Nb2Mo3 (R-3m), at 6 GPa / hybrid DFT (HSE06) / lowest zone-center optical phonon frequency (negative if imaginary) 213.8 1/cm
In2MnZnF6 (Fm-3m), -1% biaxial strain in the (110) plane / MACE-MPA-0 (machine-learned potential) / lowest zone-center optical phonon frequency (negative if imaginary) 14.28 1/cm
orthorhombic Pb₃S₂Se (Cmcm) / DFT (PBEsol) (remark: without LO-TO splitting) / highest phonon wavenumber at q = 0 (without LO–TO splitting) 194 1/cm
tetragonal Rh₂AuGe (P4/mmm) / hybrid DFT (HSE06) / average DOS within approximately ±0.2 eV of the Fermi level 0.343 states/eV per atom / mean carrier speed at the Fermi energy 3.956 10⁵ m/s
Sc2InAlN4 (P4mm) / DFT (r2SCAN) / volume per atom 11 Å3/atom
tetragonal CaGe₂Zn₂ (I4/mmm) / DFT (PBEsol) / volume per atom 19 Å3/atom; vs experimental value: volume 19.23 Å³/atom (diffraction)
rhombohedral MgCdZnS₃ (R3m), +2% uniaxial strain along [11-20] / DFT (r2SCAN) / lowest zone-center optical phonon frequency (negative if imaginary) 44.75 1/cm / direction-averaged optical dielectric constant 4.819 / n∞ (orientational average) 2.195
tetragonal ZrNi₂Si₂ (I4/mmm), -0.75% biaxial strain in the (110) plane / hybrid DFT (HSE06) / calculated energy band gap 0.0 eV
tetragonal Zr₂WIn (P4/mmm) / PET-OMat-S (machine-learned potential) / GH 50.50 GPa / isotropic Young's modulus in the Voigt–Reuss–Hill (VRH) scheme 132.2 GPa / elastic constant C11 193.8 GPa / elastic constant C12 97.58 GPa / elastic constant C13 87.73 GPa / elastic constant C33 130.4 GPa
orthorhombic MoRu₃ (Pmmn) / DFT (PBEsol) / calculated energy band gap 0.0 eV
Ag3TiF7 (Cm) / hybrid DFT (HSE06) / calculated energy band gap 4.0 eV
rhombohedral Sr₂AgO₂I (R-3m) / DFT (r2SCAN) / formation energy from the elements -2.1 eV/atom
trigonal BaZnOTe (P3m1) / PET-MAD-S 1.6 (machine-learned potential) / volume per atom 25 Å3/atom
cubic Ni₃Sb (Pm-3m) / DFT (PBEsol) / volume per atom 12 Å3/atom; vs experimental value: Ni3Sb (Pmmn): volume 13.02 Å³/atom (diffraction)
PbFCl-type LaSF / DFT (PBEsol) (remark: without LO-TO splitting) / highest phonon wavenumber at q = 0 (without LO–TO splitting) 335 1/cm
orthorhombic ordered Ga₀.₅Al₀.₅P₀.₂₅Sb₀.₂₅As₀.₅ (Fmm2) / revPBE0+SOC / longitudinal sound velocity vl (polycrystalline) 5.468 km s⁻¹ / S-wave velocity of the polycrystalline material 3.193 km s⁻¹ / elastic Debye temperature θD 365.8 K
rock-salt InTe, +3% shear strain between [001] and [110] / MS1 / calculated energy band gap 0.0 eV; vs experimental value: unstrained InTe (tetragonal TlSe-type, I4/mcm): band gap 0.4 eV (77 K, scanning tunnelling spectroscopy)
Bf-TiB / DFT-LDA / average DOS within approximately ±0.2 eV of the Fermi level 0.552 states/eV per atom / mean carrier speed at the Fermi energy 3.586 10⁵ m/s
CaGeO3 perovskite (Pnma), -2.25% biaxial strain in the (100) plane / r2SCAN+D3(BJ) / calculated minimum direct band gap 3.471 eV
LaCu2Zn2B (P4/mmm) / DFT (PBEsol) (remark: without LO-TO splitting) / highest phonon wavenumber at q = 0 (without LO–TO splitting) 504 1/cm
monoclinic ordered Ba₁.₅Sr₀.₅SnS₄ (C2) / DFT (r2SCAN) / volume per atom 30 Å3/atom
KNaCa2Br6 (R3), on the lattice of KNaSr2Br6 / DFT (PBEsol) / calculated energy band gap 4.3 eV
trigonal ordered In₀.₅Ga₀.₅As₀.₇₅Sb₀.₂₅ (P3m1), +1% biaxial strain in the (0001) plane / hybrid DFT (HSE06) / calculated energy band gap 0.0 eV
orthorhombic ordered K₀.₅Rb₁.₅Sr₂BiAs (Imm2) / hybrid DFT (HSE06) / calculated energy band gap 1.2 eV
orthorhombic Na₃InP₂ (Ibam), -3% biaxial strain in the (001) plane / DFT (PBEsol) / volume per atom 24 Å3/atom; vs experimental value: unstrained Na3InP2 (P21/c): volume 22.15 Å³/atom (diffraction)
Rb2H2Se (C2/c) / DFT-LDA (remark: without LO-TO splitting) / highest phonon wavenumber at q = 0 (without LO–TO splitting) 3731 1/cm
monoclinic Al₂GaB₂P₅ (Cm), +1.5% uniaxial strain along [010] / DFT (r2SCAN) / lowest zone-center optical phonon frequency (negative if imaginary) 111.5 1/cm
rhombohedral RbK₂ScCl₆ (R-3), +0.5% uniaxial strain along [11-20] / DD-PBE0 / calculated energy band gap 8.2 eV
monoclinic BiSbO₄ (Cm) / DFT (r2SCAN) / volume per atom 15 Å3/atom; vs experimental value: BiSbO4 (C2/c): volume 12.86 Å³/atom (293 K, diffraction)
cubic LuNi₄Au (F-43m), on the lattice of HfNi4Au / DFT (r2SCAN) / average nearest-neighbor distance 2.515 angstrom / average distance from the Lu site to its 16 nearest neighbors 2.830 angstrom
Pd3Ir3GeSi2 (P-6), on the lattice of Pd3Ni3GeSi2 / hybrid DFT (HSE06) / calculated energy band gap 0.0 eV
tetragonal NiTa (P4/nmm) / DFT (r2SCAN) / average DOS within approximately ±0.2 eV of the Fermi level 0.494 states/eV per atom / mean carrier speed at the Fermi energy 4.464 10⁵ m/s